Simulation summary

VTaTe$_4$ (P2/m, no. 10), two-dimensional (2D) nanosheet, number of layers: 2
functional: PBE+D3(BJ)
magnetic moment per atom: 0.24 μB/atom

Si$_5$CGe$_4$ (R3m, no. 160), (11$\bar{2}$0) slab, 3.8 Å thick film
functional: PBEsol
IP: 5.04 eV

wurtzite gallium(III) arsenide (P6$_3$mc, no. 186), (11$\bar{2}$0) slab, 8.0 Å thick film
functional: PBEsol
calculated minimum vertical band gap: 1.546 eV
measured: bulk GaAs (zincblende, F-43m): band gap 1.4 eV

Ca3Ag3As2P (P-62m)
functional: PBE+D3(BJ)
remark: doubtful: it includes the strain energy of another functional's geometry
formation energy from the elements: -0.83 eV/atom

Cd$_3$SeTe$_2$ (I$\bar{4}$m2, no. 119), neutral missing Se atom, cell size N$_{atoms}$ = 30
functional: PBEsol
avg. 1NN radial relaxation around the defect (+ outward, − inward): -0.273 angstrom
greatest distance moved by any host atom: 0.773 angstrom

VCrO2Br2, sheet
functional: PET-OMat-S (machine-learned potential)
enthalpy of mixing from the two-dimensional end members VOBr and CrOBr of the same structure type: 1.177 meV/atom

aluminium oxide (Al$_2$O$_3$) (R3m, no. 160), (11$\bar{2}$0) slab, 9.1 Å thick film
functional: MACE-MPA-0 (machine-learned potential)
surface energy per unit area: 1.38 J/m2
measured: Al2O3 (phase not stated): mean surface energy 0.905 J/m² (face)

β-lead monoxide (Pbcm, no. 57), two-dimensional (2D) nanosheet, number of layers: 2
functional: rev-vdW-DF2
calculated minimum vertical band gap: 2.625 eV
measured: bulk PbO (P4/nmm): smallest direct gap 2.84 eV (300 K, optical absorption)